First-principles data

| Compound | Symmetry | System | Functional | Remark | Result | measured |
|---|---|---|---|---|---|---|
| SnSSe | - | atomically thin sheet, isotropic in-plane strain of +2.4% | PBE+D3(BJ) | doubtful | E_vac − E_VBM 6.23 eV | - |
| PdAuPb4 | I422 | +1.2% biaxial strain in the (001) plane | DFT (r2SCAN) | - | lattice parameter along the a axis 7.224 Å; unit-cell edge length c 5.799 Å; ρ_calc 12.43 g cm⁻³; nearest-neighbor distance averaged over all atoms 3.016 Å; minimum distance from Pd to its nearest neighbors 2.899 Å; maximum first-shell Pd–neighbour separation r_max 3.075 Å | - |
| GeAsSe | - | atomically thin sheet | DFT-PBEsol | - | E_vac − E_VBM 5.69 eV | - |
| trigonal Mg3S2Se | P3m1, No. 156 | - | DFT (r2SCAN) | - | calculated minimum vertical band gap 3.396 eV | - |
| tetragonal Y2AgO4 | I4/mmm, No. 139 | - | MACE-MPA-0 (machine-learned potential) | - | mean atomic volume 13.7 A^3/atom | - |
| monoclinic PNbS4 | Cm, No. 8 | - | r2SCAN+D3(BJ) | - | calculated bandgap energy 0.75 eV | - |
| chalcopyrite CuAlS2 | I-42d | - | DFT (LDA) | - | mean atomic volume 17.6 A^3/atom | volume = 18.38 Å³/atom (diffraction) |
| monoclinic Na4FeNi3O8 | C2/m, No. 12 | - | PBE+U | - | max. atomic spin moment m_s 4.000 μ_B | - |
| Tl2ClI | Amm2 | - | rev-vdW-DF2 | - | maximum first-shell I–neighbour separation r_max 3.717 Å | - |
| tetragonal Sc2ZnSi | P4/mmm, No. 123 | P = 4.5 GPa | DFT-PBEsol | - | calculated bandgap energy 0.00 eV | - |
| hexagonal ordered InGa0.5Al0.5S3 | P-6m2, No. 187 | P = 2 GPa | MACE-MPA-0+D3(BJ) (machine-learned potential) | - | mean atomic volume 20.2 A^3/atom | - |
| monoclinic ordered PdTe0.5Se1.5 | P21, No. 4 | +1% axial strain in the [001] direction | DFT-PBEsol | - | lattice parameter along the a axis 6.235 Å; lattice parameter b 6.227 Å; unit-cell edge length c 6.328 Å; ρ_calc 7.805 g cm⁻³; nearest-neighbor distance averaged over all atoms 2.562 Å; minimum distance from Se to its nearest neighbors 2.538 Å | - |
| alpha-quartz SiO2 | P3221 | +0.5% biaxial strain in the (0001) plane | non-SCC DFTB (tight binding) | - | mean atomic volume 12.4 A^3/atom | unstrained SiO2 (P3221): volume = 12.58 Å³/atom (298 K, diffraction) |
| tetragonal manganese niobate (MnNb2O6) | P42/mnm, No. 136 | +1.6% axial strain in the [110] direction | LDA+U | - | max. atomic spin moment m_s 4.498 μ_B | - |
| tetragonal Hf2Cr3N5 | I4/mmm, No. 139 | - | DFT-PBEsol | not the ground state; doubtful | max. atomic spin moment m_s 2.054 μ_B | - |
| cubic CaRuO3 | Pm-3m | on the lattice of SrRuO3 | DFT (r2SCAN) | - | magnetic moment 0.43 μB/atom | - |
| orthorhombic ordered Ge0.5Si0.5ZrO4 | Cmm2, No. 35 | using the HfZr2SiO8 cell parameters | DFT-PBE | - | hole conductivity effective mass (directional harmonic mean) 2.273 m_e | - |
| rhombohedral ordered Ba0.5Sr0.5TiO3 | R3m, No. 160 | - | DFT (r2SCAN) | - | heat of formation -3.43 eV atom⁻¹ | - |
| orthorhombic Pd3Mg3Al2 | Pmm2, No. 25 | - | DFT (r2SCAN) | - | D(E) averaged from about 0.2 eV below to about 0.2 eV above E_F 0.321 states/eV per atom | - |
| orthorhombic Ru2Rh | Cmcm, No. 63 | -2.4% axial strain in the [100] direction | DFT (r2SCAN) | - | lattice parameter along the a axis 2.640 Å; lattice parameter b 14.18 Å; unit-cell edge length c 4.307 Å; ρ_calc 12.57 g cm⁻³; nearest-neighbor distance averaged over all atoms 2.640 Å; minimum distance from Rh to its nearest neighbors 2.640 Å | - |
| tetragonal silicon disulfide | I-42d, No. 122 | - | GW (G0W0 from PBE) | - | calculated minimum vertical band gap 4.732 eV | - |
| gallium telluride (GaTe) | - | atomically thin sheet, using the GaSe cell parameters | PBE0@PBE | - | E_vac − E_VBM 5.23 eV | - |
| zinc-blende aluminum arsenide | F-43m, No. 216 | ε_biax = -3% in the (001) plane | LAK | without LO-TO splitting | highest-frequency Γ mode without LO–TO splitting 380 1/cm | unstrained AlAs (zinc blende, F-43m): highest zone-centre phonon = 363 cm⁻¹ (Raman) |
| Ag3Cu2Cl5 | C2/m | -2% biaxial strain in the (010) plane | DFT-PBEsol | - | mean atomic volume 20.6 A^3/atom | - |